Formula	Space group	Functional	Remark	Result	experiment
ZnAs	Pbca	revTPSS	-	cell volume per atom 19 Å3/atom	volume = 19.46 Å³/atom (100 K, diffraction)
Cr5B3	I4/mcm	DFT (LDA)	-	cell volume per atom 9 Å3/atom	volume = 9.91 Å³/atom (diffraction)
α-As2Te3	-	DFT-PBEsol	-	lattice constant a 14.144 Å; cell parameter along the b axis 4.024 Å; unit cell dimension c 9.757 Å; lattice angle β 96.15 deg	a = 14.4 Å (300 K, on the paper's own axes)
beta-RuP4	P-1	rVV10	-	cell volume per atom 16 Å3/atom	volume = 15.44 Å³/atom (diffraction)
Ca3Cr2Si3O12	Ia-3d	vdW-DF2	-	ΔH_f -3.0 eV atom⁻¹	formation enthalpy = -6034.6 kJ/mol (uvarovite, 298 K)
Rb2CuCl4	Cmce	r²SCANh	-	spin moment at the Cu site 0.63 Bohr magnetons	-
m-LaVO4	-	PBE+U	without LO-TO splitting	maximum zone-center phonon frequency (no LO-TO splitting) 862 cm^-1	highest zone-centre phonon = 882 cm⁻¹ (single crystal, polarized Raman)
β-MnS	F-43m	r²SCAN+D4	-	lattice constant a 5.515 Å	a = 5.61 Å (β (red), zinc blende)
Heusler Ni2HfGa	-	r²SCAN+D3	-	magnetic moment per atom 0.0 μB per atom	-
MgB4	Pnma	MS2	-	computed smallest valence-to-conduction band separation at the same k-point 0.84 eV	-
PtTe	R-3m	BEEF-vdW	-	cell volume per atom 25 Å3/atom	volume = 22.65 Å³/atom (diffraction)
Ti2InC MAX phase	-	revTPSS	-	modulus of elasticity in shear (isotropic) 108 GPa; E (polycrystalline average) 258 GPa; isotropic Poisson ratio ν 0.194; C11 305 GPa; C12 70.5 GPa; C13 61.2 GPa	-